| Crystal | Space group | Case | experimental value | Theory | Remark | Result |
|---|---|---|---|---|---|---|
| CdIn₂GeO₄ | P3̄m1 | - | - | PBE+D3(BJ) | - | electronic DOS g(EF) 0.288 states/eV per atom |
| PdPtGeSi | Pm | - | - | RPBE | doubtful: it includes the strain energy of another functional's geometry | formation energy -0.46 eV/atom |
| GeOS | P4/nmm | - | - | LDA+U | - | average DOS within approximately ±0.2 eV of the Fermi level 0.512 states/eV per atom |
| 3C-SiC | F4̄3m | under uniaxial strain of +2.4% in the [110] direction | - | Tersoff (force field) | - | strain energy 8.879 meV per atom; uniaxial stress (+ tensile, − compressive) 11.66 GPa |
| VFeSb | F4̄3m | at the lattice parameters of NbFeSb | - | GGA-PBE | - | lowest ω_opt(Γ) (< 0 if imaginary) 171.4 1/cm |
| K₅Mn₂FeO₆ | I4̄2d | - | - | r²SCAN | - | magnetic moment 0.36 μB per atom |
| Fe₂PO₅ | Imma | - | Fe2PO5 (I41/amd): volume = 11.08 Å³/atom (293 K, diffraction) | r²SCAN | - | atomic volume 11.1 A^3/atom |
| InGa2AlO6 | R3 | +0.5% uniaxial strain along [0001] | - | GGA-PBEsol | doubtful | harmonic mean of the directional hole effective masses 1.443 m0 |
| W2MoS4Se2 | Cm | - | - | GFN1-xTB (tight binding) | - | harmonic mean of the directional hole effective masses 0.705 m0 |
| Suzuki-type Na₆MnCl₈ | - | under uniaxial strain of +3% in the [110] direction | - | GGA-PBEsol | doubtful | harmonic mean of the directional hole effective masses 3.380 m0 |
| ordered Ge₀.₅Si₀.₅O₂ | P2₁2₁2 | - | - | PBEsol+D3 | doubtful: it includes the strain energy of another functional's geometry | formation energy -2.26 eV/atom |
| B2 ErZn | Pm-3m | - | a = 3.532 Å (CsCl type, 298 K) | GGA-PBEsol | - | a 3.506 angstrom; density 8.962 g/cm^3; mean nearest-neighbour distance 3.037 angstrom; smallest first-neighbour distance of erbium 3.037 angstrom; maximum first-shell bond length around erbium 3.037 angstrom |
| RbCdCoF₅ | Imma | - | - | PBE+U | - | atomic volume 17.8 A^3/atom |
| As2O3 | Pccn | - | As2O3 (monoclinic, P21/c): band gap = 4.0 eV | SCAN | - | computed direct gap Eg,dir 3.230 eV |
| FeCo₅ | Cm | strained +1.8% in shear between [001] and [010] | - | EAM (force field) | - | strain energy 0.487 meV per atom; shear component of the stress tensor 0.881 GPa |
| SbVBi₂I₂ | P6̄m2 | - | - | PBE+D3(BJ) | - | atomic volume 28.5 A^3/atom |
| CsI | Fm-3m | -1.5% biaxial strain in the (001) plane | unstrained CsI (CsCl type, Pm-3m): electron mass = 0.96 m_e (polaron mass) | r²SCAN | - | electron effective mass 0.35 m0 |
| Hf₂TiO₆ | I4/mmm | under 16 GPa pressure | - | SCAN | - | computed band gap Eg 1.91 eV |
| MoGeSi | I4mm | +3% biaxial strain in the (001) plane, other dimensions held | - | r2SCAN+rVV10 | doubtful | average DOS within approximately ±0.2 eV of the Fermi level 0.086 states/eV per atom |
| BAlN2 | P3m1 | - | - | PBE0 | - | computed direct gap Eg,dir 7.095 eV |
| Cd3Ti | Fm-3m | at 8 GPa | - | optB88-vdW | - | computed band gap Eg 0.00 eV |
| SiSI₂ | C2/m | at the lattice parameters of SiSeI₂ | - | rev-vdW-DF2 | - | average DOS within approximately ±0.2 eV of the Fermi level 0.440 states/eV per atom |
| SrAl2Si2 | P-3m1 | - | - | PET-MAD-S 1.6 (machine-learned potential) | - | atomic volume 22.7 A^3/atom |
| Co₁₀B₄CTe | I422 | (001) biaxial strain, ε = -1% | - | GGA-PBE | - | εzz (z normal to the (001) plane) 0.966 % |